DFT results

Q: What does PET-OMat-S (machine-learned potential) give for Mg3Li2Au [No. 164] (ε_biax = -0.75% in the (10-10) plane)?
A: The strain energy per atom is 0.565 meV/atom and the average in-plane stress (σ_xx + σ_yy)/2 (tensile > 0) is -0.656 GPa.

Task: estimate the PBE+U result for MgGd2Ni2 [No. 127].
Answer: largest local magnetic moment (spin contribution) 6.970 μ_B

Q: What does PBE+D3(BJ) give for zinc-blende AlP [No. 216]?
A: The mean atomic volume is 20.3 Å³ per atom.

Task: estimate the PBEsol result for RuTiAl2 [No. 225] (remark: doubtful: the cell is unstable against strain in DFT).
Answer: stiffness matrix element C11 136.6 GPa, stiffness matrix element C12 180.6 GPa and stiffness matrix element C44 94.57 GPa

Q: What does r2SCAN+D4 give for InGa2P3 [No. 186]?
A: The calculated minimum direct band gap is 1.309 eV.

Task: estimate the PBE result for Pd2Ge [P63/mmc] (at 3 GPa).
Answer: mean atomic volume 15.0 Å³ per atom

Task: estimate the PBE result for AgLiTa2O6 [No. 65] (at 3 GPa).
Answer: CBM effective mass 0.42 m₀

Task: estimate the PBEsol result for Mg4GeSiO8 [No. 156].
Answer: direction-averaged hole mass m_h (harmonic mean) 3.558 m₀

Task: estimate the PBE+D3(BJ) result for 3C-SiC [No. 216] (ε_biax = +2.25% in the (110) plane).
Answer: calculated bandgap energy 1.43 eV
Measurements on unstrained SiC (cubic 3C zincblende, F-43m) find a band gap of 2.4 eV.

Task: estimate the PBEsol result for SrCuHfO4 [No. 107] (at 10 GPa).
Answer: lattice parameter a 3.706 Å, lattice parameter c 11.68 Å, density ρ 8.154 g/cm³, mean nearest-neighbor separation 2.018 Å, shortest O nearest-neighbour distance 1.853 Å and longest O–neighbour distance in the first coordination sphere 2.065 Å

Task: estimate the PBEsol result for AcI3 [P63/m].
Answer: calculated bandgap energy 2.75 eV

Q: What does MACE-MPA-0 (machine-learned potential) give for Li2InGaO4 [No. 12]?
A: The E_form is -1.95 eV/atom.

Q: What does GFN1-xTB (tight binding) give for WS2 [No. 194] (-1.5% [1-100] uniaxial strain)?
A: The mean atomic volume is 16.9 Å³ per atom.
Experimentally, unstrained WS2 (P63/mmc) has a volume of 17.68 Å³/atom (diffraction).

Task: estimate the PET-OMAD-S (machine-learned potential) result for La2CdGa [No. 38] (remark: doubtful: it relaxed to a cell whose proportions differ from the given one's by over 8%).
Answer: E_form -0.43 eV/atom

Task: estimate the HSE06@PBE result for M'-LuTaO4 (ε_biax = +1% in the (001) plane).
Answer: calculated minimum direct band gap 6.389 eV

Q: What does HSE06 give for Sc2InGaN4 [No. 65]?
A: The calculated minimum direct band gap is 1.552 eV.

Q: What does r²SCAN give for PbZnTe2 [R-3m]?
A: The lattice parameter a is 4.296 Å, the lattice parameter c is 21.61 Å, the density ρ is 7.611 g/cm³ and the mean nearest-neighbor separation is 2.994 Å.

Q: What does optB88-vdW give for rhombohedral Sb2Se3?
A: The stiffness matrix element C44 is 24.76 GPa.

Q: What does SevenNet-0 (machine-learned potential) give for InGaN2 [P3m1] (remark: without LO-TO splitting)?
A: The top zone-centre optical mode is 600 cm-1.

Task: estimate the PBE result for MgSiN2 [No. 187].
Answer: mean atomic volume 10.1 Å³ per atom

Q: What does PET-OMat-S (machine-learned potential) give for TiMoSi2 [No. 25]?
A: The bulk modulus B_0 is 168 GPa.

Q: What does LDA give for Mg8S3Se5 [R3m]?
A: The mean atomic volume is 24.5 Å³ per atom.

Task: estimate the rev-vdW-DF2 result for WPCl [No. 187].
Answer: lattice parameter a 3.032 Å, lattice parameter c 13.22 Å, density ρ 7.898 g/cm³ and mean nearest-neighbor separation 2.515 Å

Q: What does rev-vdW-DF2 give for Ge2SbInS5 [P3m1] (on the lattice of Ge2SbGaS5)?
A: The mean nearest-neighbor separation is 2.621 Å and the mean distance between the indium site and the 6 closest atoms is 2.656 Å.